With PBEsol, we obtain for ZrSe2 (Fm-3m) a V/N of 23.4 A^3/atom. With PBE, we obtain for t-Se (remark: doubtful) a V/N of 29.0 A^3/atom. As measured, it has a volume of 27.26 Å³/atom (diffraction). With PBEsol, we obtain for CuPt-ordered In2SbAs (R3m) a V/N of 31.1 A^3/atom. Calculations on MgCdTe2 (P3m1) (uniaxial [11-20] strain of +1.5%) with PET-MAD-S 1.6 (machine-learned potential) yield a V/N of 34.6 A^3/atom. With PBEsol, we obtain for HfSnO4 (Cm) a V/N of 14.3 A^3/atom. Calculations on Al3As2P (P3m1) with r2SCAN yield a V/N of 22.0 A^3/atom. Calculations on B2NSb (P-6m2) with r2SCAN+rVV10 yield a V/N of 15.6 A^3/atom. With PET-OMat-S (machine-learned potential), we obtain for Sc2InN3 (P-3m1) (at 1.5 GPa) a V/N of 11.9 A^3/atom.